First-principles data

TiZrSn2Sb2 (P4mm) by hybrid DFT (HSE06) => lowest q = 0 optical phonon frequency ν_opt (minus sign if imaginary) 71.03 cm^-1
BaCdOS (P63mc) by DD-RSH-CAM => computed E_gap 3.68 eV
FeZn (Pm-3m) by DFT (r2SCAN) (remark: without LO-TO splitting) => ω_max(Γ) 249 cm^-1
Pb2AlNbO6 (Fm-3m), +1.2% [001]/[110] shear strain by DFT (r2SCAN) => computed lowest direct bandgap 3.123 eV
Ga3In2As4Sb (R3m) by r²SCAN+D3(BJ) => V/N 25.9 Å^3/atom
Hf2WSSe5 (P3m1) by r²SCAN+rVV10 => formation energy per atom -1.14 eV/atom
ordered Sn0.4Ge0.6 (Imm2) by DFT (r2SCAN) => V/N 27.6 Å^3/atom
delta-GaSe (P63mc), +2% uniaxial strain along [1-100] by rVV10 (remark: without LO-TO splitting) => ω_max(Γ) 285 cm^-1 [experimental value: unstrained GaSe (ε, P-6m2): highest zone-centre phonon = 308 cm⁻¹ (298 K, A1' mode, Raman)]
V2Pt (Fmmm) by r²SCAN+rVV10 => V/N 13.8 Å^3/atom
AgZn2I5 (P1), at a pressure of 3 GPa by PBEsol+D3(BJ) => computed E_gap 1.97 eV
InGa2Al2N5 (Cm) by DD-PBE0 => computed E_gap 3.05 eV
Ti2NbC (C2/m) by hybrid DFT (HSE06) (remark: without LO-TO splitting) => ω_max(Γ) 666 cm^-1
BaCu2Sn (R-3m), using the BaAu2Sn cell parameters by WC => N(E) within ~0.2 eV of E_F 0.334 states/eV per atom, mean Fermi speed 6.142 10⁵ m/s
hexagonal GaTe (P63/mmc), +2.4% uniaxial strain along [1-100], other dimensions held by HSE06+D3 => computed lowest direct bandgap 1.246 eV, strain energy 3.912 meV per atom, applied uniaxial stress (σ > 0 for tension) 1.727 GPa [experimental value: GaTe (P63/mmc): smallest direct gap = 1.45 eV (film, optical transmission)]
Rb2PdF5 (P4/mmm) by MS0 (remark: doubtful: it includes the strain energy of another functional's geometry) => formation energy per atom -2.24 eV/atom
Ag2CdSnS4 (Pm) by DFT (r2SCAN) => lowest q = 0 optical phonon frequency ν_opt (minus sign if imaginary) 22.89 cm^-1
La3FeGe (P4mm) by N12 => formation energy per atom -0.29 eV/atom
Mg2GeSe4 (I-42m) by DD-r²SCANH => computed lowest direct bandgap 3.874 eV [experimental value: Mg2GeSe4 (orthorhombic, Pnma): band gap = 2.02 eV (single crystal)]
MnFeIr6Al4 (C2/m) by DFT (PBEsol) => N(E) within ~0.4 eV of E_F 0.519 states/eV per atom, spin polarisation in the vicinity of the Fermi level -26.64 %, highest Γ-point phonon frequency of the simulation cell 397.9 cm^-1, highest spin moment of any atom 3.568 μB, alloy formation enthalpy from the P-3m1 parent compounds MnIr3Al2 and FeIr3Al2 -1.058 meV per atom
Cu3Sn (P63/mmc), -2% biaxial strain in the (0001) plane by DFT (r2SCAN) => out-of-plane strain ε_⊥ for the (0001) orientation 2.197 %
YCuTl5 (P4/mmm) by DFT (PBEsol) => V/N 24.4 Å^3/atom
KNaGe2H6 (Pm) by DFT (r2SCAN) => static ε_r 8.7
NbBSe (R-3m) by HSE06+D3(BJ) (remark: without LO-TO splitting) => ω_max(Γ) 727 cm^-1
Cu2ZnSnSe2S2 (Fmm2), 1/1 superlattice by DFT (r2SCAN) => formation energy per atom -0.52 eV/atom